Calculated properties

Task: estimate the r2SCAN result for rhombohedral InGaZnO₄ (indium gallium zinc oxide) (R3m) (at 8 GPa).
Answer: lattice constant a 3.276 Å, lattice constant c 25.44 Å, density 6.615 g/cm³, mean distance to the nearest neighbour 1.958 Å, shortest distance from Zn to its first shell of neighbours 1.941 Å and longest distance from Zn to its first shell of neighbours 1.968 Å
Experimentally, InGaZnO4 (R-3m) has a density of 6.1 g/cm³ (single crystal, epitaxial film, X-ray reflectivity).

Task: estimate the r2SCAN result for Mg2Pd3Si (R-3m).
Answer: lattice constant a 5.425 Å, lattice constant c 11.27 Å, density 6.865 g/cm³, mean distance to the nearest neighbour 2.563 Å and mean distance from Mg to its 16 nearest neighbours 3.059 Å

Task: estimate the HSE06 result for triclinic Ag₂InGaSeTe₃ (P1) (at 4 GPa).
Answer: lattice constant a 6.172 Å, lattice constant b 6.253 Å, lattice constant c 7.358 Å, density 6.228 g/cm³, mean distance to the nearest neighbour 2.540 Å and shortest distance from Ga to its first shell of neighbours 2.401 Å

Q: What does HSE06 give for rhombohedral Ga₄AlPAs₄ (R3m)?
A: The lattice constant a is 3.989 Å, the lattice constant c is 48.83 Å, the density is 4.713 g/cm³, the mean distance to the nearest neighbour is 2.430 Å, the shortest distance from Ga to its first shell of neighbours is 2.420 Å and the longest distance from Ga to its first shell of neighbours is 2.461 Å.

Q: What does r2SCAN+D3(BJ) give for trigonal Hf₂TiS₂Se₄ (P3m1) (-1.5% biaxial strain in the (0001) plane)?
A: The lattice constant a is 3.591 Å, the lattice constant c is 18.25 Å, the density is 6.394 g/cm³, the mean distance to the nearest neighbour is 2.575 Å, the shortest distance from S to its first shell of neighbours is 2.532 Å and the longest distance from S to its first shell of neighbours is 2.532 Å.

Q: What does r2SCAN+D3(BJ) give for monoclinic VF₅ (vanadium fluoride) (Cc) (at 2 GPa) (remark: doubtful: two programs disagree under rVV10)?
A: The lattice constant a is 7.192 Å, the lattice constant b is 5.834 Å, the shortest distance from F to its first shell of neighbours is 1.698 Å and the change in volume is -10.22 %.

Task: estimate the r2SCAN result for tetragonal Pd-Ni-Ga compound PdNi₂Ga (P4/mmm).
Answer: lattice constant a 3.649 Å, lattice constant c 3.711 Å, density 9.864 g/cm³ and mean distance to the nearest neighbour 2.580 Å

Task: estimate the r2SCAN result for Mg4Cu3Ga (P4/mmm) (remark: doubtful: the k-mesh, or the interpolation on it, may be too coarse).
Answer: lattice constant a 3.179 Å and lattice constant c 12.63 Å

Task: estimate the r2SCAN result for AlSb (F-43m) (+1% biaxial strain in the (111) plane).
Answer: lattice constant a 6.215 Å, density 4.117 g/cm³, mean distance to the nearest neighbour 2.679 Å, shortest distance from Sb to its first shell of neighbours 2.679 Å, longest distance from Sb to its first shell of neighbours 2.695 Å and strain normal to the (111) plane -0.505 %
Experiment gives unstrained AlSb (sphalerite, F-43m) a density of 4.218 g/cm³. Experiment gives unstrained AlSb (zincblende, F-43m) a = 6.14 Å (298 K).

Task: estimate the r2SCAN result for monoclinic Sr₂ZnO₂I₂ (C2/m).
Answer: lattice constant a 11.71 Å, lattice constant b 4.189 Å, lattice constant c 8.477 Å, density 4.980 g/cm³, mean distance to the nearest neighbour 2.429 Å and β of the conventional cell 122.4 °

Q: What does r2SCAN+D3(BJ) give for monoclinic Sn₅GeAs₆ (Cm)?
A: The lattice constant a is 16.37 Å, the lattice constant b is 4.018 Å, the lattice constant c is 10.03 Å, the density is 5.680 g/cm³, the mean distance to the nearest neighbour is 2.597 Å and the β of the conventional cell is 98.70 °.

Task: estimate the r2SCAN result for tetragonal Hf-Co compound Hf₄Co (I4/m) (at 6 GPa).
Answer: lattice constant a 7.585 Å, lattice constant c 3.216 Å, density 13.88 g/cm³, mean distance to the nearest neighbour 2.700 Å and mean distance from the Co site to its 8 nearest neighbours 2.700 Å

Task: estimate the PBEsol result for monoclinic AuInTe₄ (gold indium telluride) (C2/m) (+1.5% biaxial strain in the (001) plane).
Answer: lattice constant a 13.09 Å, lattice constant b 4.283 Å, lattice constant c 7.296 Å, density 8.103 g/cm³, mean distance to the nearest neighbour 2.827 Å and shortest distance from In to its first shell of neighbours 2.958 Å

Task: estimate the r2SCAN result for tetragonal ordered Mg₀.₅Cd₀.₅Te (P4̄m2) (at 1.5 GPa).
Answer: lattice constant a 4.559 Å, lattice constant c 6.402 Å, density 4.892 g/cm³, mean distance to the nearest neighbour 2.773 Å, shortest distance from Mg to its first shell of neighbours 2.760 Å and longest distance from Mg to its first shell of neighbours 2.760 Å

Task: estimate the PBEsol result for monoclinic HfTiVSi₆ (hafnium titanium vanadium silicide) (Cm).
Answer: lattice constant a 4.525 Å, lattice constant b 8.319 Å, lattice constant c 6.879 Å, density 5.847 g/cm³, mean distance to the nearest neighbour 2.584 Å and β of the conventional cell 102.1 °

Task: estimate the r2SCAN result for NbPt2 (Immm) (+1.6% biaxial strain in the (001) plane).
Answer: lattice constant a 2.852 Å, lattice constant b 4.034 Å, lattice constant c 8.417 Å, density 16.57 g/cm³, mean distance to the nearest neighbour 2.794 Å and shortest distance from Nb to its first shell of neighbours 2.818 Å
Experimentally, NbPt2 (Immm) has a = 2.801, b = 3.951, c = 8.459 Å (diffraction, on the paper's own axes).

Task: estimate the HSE06 result for monoclinic ordered Sc₀.₅Ga₀.₅N (P2/m) (+1.2% biaxial strain in the (100) plane).
Answer: lattice constant a 5.270 Å, lattice constant b 3.128 Å, lattice constant c 7.663 Å, density 5.626 g/cm³, mean distance to the nearest neighbour 2.143 Å and shortest distance from Ga to its first shell of neighbours 2.120 Å

Task: estimate the HSE06 result for orthorhombic Zn₂SnO₄ (zinc tin oxide) (Cmmm).
Answer: lattice constant a 5.726 Å, lattice constant b 8.941 Å, lattice constant c 3.226 Å, density 6.303 g/cm³ and mean distance to the nearest neighbour 1.965 Å
When Zn2SnO4 (spinel, Fd-3m) is measured, the density is 6.393 g/cm³ (X-ray density).

Task: estimate the r2SCAN result for rhombohedral ordered PbS₀.₈Te₀.₂ (R3̄m).
Answer: lattice constant a 4.304 Å, lattice constant c 52.64 Å, density 7.621 g/cm³ and mean distance to the nearest neighbour 3.020 Å

Q: What does r2SCAN give for smithsonite (ZnCO3) (R-3c) (at 4.5 GPa)?
A: The lattice constant a is 4.619 Å, the lattice constant c is 14.69 Å, the density is 4.604 g/cm³, the mean distance to the nearest neighbour is 1.442 Å, the shortest distance from C to its first shell of neighbours is 1.282 Å and the longest distance from C to its first shell of neighbours is 1.282 Å.
As measured, ZnCO3 (smithsonite, R-3c) at ambient pressure has a = 4.653, c = 15.026 Å and a density of 4.3 g/cm³.

Q: What does PBEsol give for VNi5 (Cmmm)?
A: The lattice constant a is 3.489 Å, the lattice constant b is 10.38 Å, the lattice constant c is 3.517 Å, the density is 8.974 g/cm³ and the mean distance to the nearest neighbour is 2.441 Å.

Task: estimate the r2SCAN result for rhombohedral BaMg₂As₂O₈ (R3̄) (at 1.5 GPa).
Answer: lattice constant a 4.991 Å, lattice constant c 22.91 Å, density 4.674 g/cm³, mean distance to the nearest neighbour 1.836 Å, shortest distance from Mg to its first shell of neighbours 2.048 Å and longest distance from Mg to its first shell of neighbours 2.075 Å

Task: estimate the PBEsol result for tetragonal ordered Mg₀.₅Hg₀.₅S (P4̄m2) (at 2 GPa).
Answer: lattice constant a 4.082 Å, lattice constant c 5.559 Å, density 5.181 g/cm³, mean distance to the nearest neighbour 2.445 Å, shortest distance from Mg to its first shell of neighbours 2.419 Å and longest distance from Mg to its first shell of neighbours 2.419 Å

Task: estimate the PBEsol result for PbB2Se4 (I422).
Answer: lattice constant a 7.421 Å, lattice constant c 5.473 Å, density 6.001 g/cm³ and mean distance to the nearest neighbour 2.222 Å